## Mn3Ni6InGa2 (space group P-3m1)
DFT (r2SCAN) results
average volume per atom: 13 Å3/atom

## NiPtRb4H4 (space group No. 123), fixed K4PtNiH4 cell
DFT-PBEsol results
mean nearest-neighbour distance: 2.053 Å
average distance from the Rb site to the atoms in its nearest-neighbour shell: 2.985 Å

## Mg2SSe (space group No. 123), +0.75% [110] uniaxial strain
MACE-MPA-0 (machine-learned potential) results
average volume per atom: 19 Å3/atom

## GaIn2SbN4 (space group No. 156)
DFT-PBEsol results
average volume per atom: 15 Å3/atom

## WTaSSe3 (space group No. 156), +0.75% (0001) biaxial strain
r²SCAN+rVV10 results
average volume per atom: 21 Å3/atom

## ScHO2 (space group P63/mmc)
r²SCAN+D3(BJ) results
ρ: 3.238 g cm⁻³
mean nearest-neighbour distance: 1.435 Å
length of lattice vector a: 3.209 Å
c-axis length: 8.969 Å
minimum Sc–neighbor distance d_min: 2.123 Å
experiment: ScHO2 (orthorhombic, Cmcm): density 3020 kg/m³

## Zr3STe5 (space group No. 156), -3% (0001) biaxial strain
PBE+D3(BJ) results
calculated bandgap: 0.0 eV

## cubic TaSrO3
MACE-MPA-0 (machine-learned potential) results
bulk modulus B: 183 GPa

## Mo2NbTaC2 (space group No. 156), ordered, space group P3m1, 20% unlike pairs
PET-OMat-S (machine-learned potential) results
E − E(P3m1 order, 40% unlike pairs): 7.305 meV atom⁻¹

## half-Heusler lithium zinc nitride
revPBE+D3(BJ) results
average volume per atom: 9 Å3/atom
experiment: volume 9.67 Å³/atom (diffraction)

## TaMo3S5Se3 (space group P3m1), +3% biaxial strain in the (0001) plane
PET-OMat-S+D3(BJ) (machine-learned potential) results
E(ε) − E(0): 24.85 meV atom⁻¹
mean in-plane stress (negative in compression): 6.867 GPa

## Bi2As2SeS3Te2, ultrathin sheet, fixed Bi2Sb2SeS3Te2 cell
revPBE results
remark: doubtful
electron affinity: 5.0 eV